Q: What does PET-OMat-S+D3(BJ) (machine-learned potential) give for Ag2GeTe2S in Cmc21 (at 3 GPa) (remark: without LO-TO splitting)?
A: The highest Γ-point phonon frequency is 341 cm⁻¹.

Q: What does mBEEF give for Hf$_3$Ta$_2$NbC$_6$ in P-3m1 (on the lattice of Ti3Ta2NbC6)?
A: The calculated band gap E$_g$ is 0.00 eV.

Q: What does LDA give for Tl2CaGeS4 in I-42m (remark: without LO-TO splitting)?
A: The highest Γ-point phonon frequency is 358 cm⁻¹.

Q: What does GW (G0W0@PBEsol) give for Hf$_2$S in P6$_3$/mmc (-1.5% biaxial strain in the (0001) plane) (remark: doubtful)?
A: The N(E) within ~0.2 eV of E$_F$ is 0.436 states/eV per atom.

Q: What does r²SCAN give for Cd4Bi2O in I4/mmm?
A: The density ρ is 8.790 g/cc, the mean NN distance is 2.505 Å, the cell length a is 4.778 Å, the c-axis lattice parameter is 14.62 Å and the average distance from the Cd site to its first coordination shell is 2.364 Å.

Q: What does GGA-PBEsol give for Ga$_4$Se$_3$S$_2$ in C2/m?
A: The θ$_D$^el is 304.7 K.

Task: estimate the HSE06 result for NbZr2CN2 in I4mm.
Answer: N(E) within ~0.2 eV of E$_F$ 0.266 states/eV per atom

Q: What does GGA-PBEsol give for LiBaInSb$_2$ in I-4m2?
A: The V/N is 29.0 Å³/atom.

Q: What does LDA give for Mg$_3$SSe$_2$ in Immm (at 10 GPa)?
A: The calculated minimum direct band gap is 2.058 eV.

Task: estimate the HLE17 result for WReS$_3$Se in P3m1.
Answer: N(E) within ~0.2 eV of E$_F$ 0.645 states/eV per atom

Task: estimate the SCAN+rVV10 result for L12 VPd$_3$ (+0.8% biaxial strain in the (111) plane) (remark: not the ground state; doubtful).
Answer: magnetic moment per atom 0.32 Bohr magnetons per atom

Task: estimate the GGA-PBEsol result for NaAgCl$_2$ in P-4m2.
Answer: V/N 27.1 Å³/atom

Task: estimate the LDA result for MnCo$_2$Sn in Fm-3m (-1.5% uniaxial strain along [110]).
Answer: N(E) within ~0.2 eV of E$_F$ 0.350 states/eV per atom, mean Fermi speed 5.023 10⁵ m/s, spin polarisation in the vicinity of the Fermi level 75.43 % and maximum local spin moment 3.068 Bohr magnetons
As measured, unstrained MnCo2Sn (L2_1, Fm-3m) has an ordered moment of 4 μB (for Mn).

Q: What does GGA-PBEsol give for ScPdGa in P-6m2 (remark: without LO-TO splitting)?
A: The highest Γ-point phonon frequency is 233 cm⁻¹.

Q: What does PET-MAD-S 1.6 (machine-learned potential) give for In$_3$BP$_4$ in Amm2 (remark: without LO-TO splitting)?
A: The highest Γ-point phonon frequency is 586 cm⁻¹.

Task: estimate the HISS result for NbV$_2$C$_2$ in R-3m.
Answer: V/N 10.7 Å³/atom

Q: What does rVV10 give for MoSnPtS$_6$ in Cm?
A: The formation enthalpy is -0.48 eV per atom.

Q: What does r²SCAN give for Na$_2$LiTlI$_4$ in Cmmm (+1% biaxial strain in the (010) plane)?
A: The E$_{strain}$ is 0.770 meV/atom and the avg. in-plane stress (+ = tension) is 0.346 GPa.

Task: estimate the WC result for alpha-GeTe (+0.5% uniaxial strain along [1-100]).
Answer: V/N 26.3 Å³/atom
When unstrained GeTe (Fm-3m) is measured, the volume is 27.16 Å³/atom (diffraction).

Q: What does r²SCAN give for Ag$_4$Al in Immm?
A: The V/N is 16.8 Å³/atom.

Q: What does DD-PBE0+SOC give for CsNbCl$_6$ in R-3?
A: The calculated minimum direct band gap is 4.973 eV.

Q: What does HSE06 give for chalcopyrite AgGaTe$_2$ (-3% biaxial strain in the (110) plane)?
A: The calculated band gap E$_g$ is 1.35 eV.
Experimentally, unstrained AgGaTe2 (I-42d) has a band gap of 1.32 eV.

Q: What does optB88-vdW give for Zr4S5Te3 in P3m1?
A: The N(E) within ~0.4 eV of E$_F$ is 0.363 states/eV per atom.

Q: What does MACE-MPA-0 (machine-learned potential) give for Pb2Hg2ZnS5 in I-4m2?
A: The V/N is 28.7 Å³/atom.

Task: estimate the r²SCAN result for Au$_2$Hg$_2$Sc$_2$TeS$_5$ in P1.
Answer: minimum optical phonon frequency ω$_{min}$ at the Γ point (imaginary modes negative) 17.21 cm⁻¹

Task: estimate the r²SCAN+SOC result for Ir$_3$PtSn$_8$ in Pm-3m.
Answer: formation enthalpy -0.34 eV per atom

Task: estimate the GGA-PBEsol result for Ba3Sb2O8 in R-3m (-1.2% biaxial strain in the (0001) plane) (remark: without LO-TO splitting).
Answer: highest Γ-point phonon frequency 750 cm⁻¹

Task: estimate the PET-OMAD-S+D3(BJ) (machine-learned potential) result for Zr$_2$SnS$_5$Se in P3m1 (at 3 GPa) (remark: without LO-TO splitting).
Answer: highest Γ-point phonon frequency 367 cm⁻¹

Q: What does r²SCAN give for A15 Cr$_3$Pt?
A: The N(E) within ~0.2 eV of E$_F$ is 1.456 states/eV per atom, the Voigt–Reuss–Hill shear modulus is 68.08 GPa, the Young's modulus (Voigt–Reuss–Hill average) is 189.1 GPa, the C$_{11}$ is 420.5 GPa, the C$_{12}$ is 215.0 GPa and the C$_{44}$ is 51.39 GPa.

Task: estimate the GGA-PBEsol result for Rb2AuBr in R-3m.
Answer: C$_{33}$ 17.55 GPa, C$_{44}$ 9.99 GPa, Hill-averaged Poisson ratio 0.296, polycrystalline longitudinal sound velocity 2.095 km s⁻¹, S-wave velocity of the polycrystalline material 1.127 km s⁻¹ and θ$_D$^el 109.1 K

Q: What does GGA-PBEsol give for Sn$_6$SiO$_8$ in F-43m (remark: doubtful)?
A: The hole effective mass m$_h$* harmonically averaged over directions is 1.500 m₀.

Task: estimate the LDA result for V$_5$Ge in Cmmm.
Answer: V/N 12.7 Å³/atom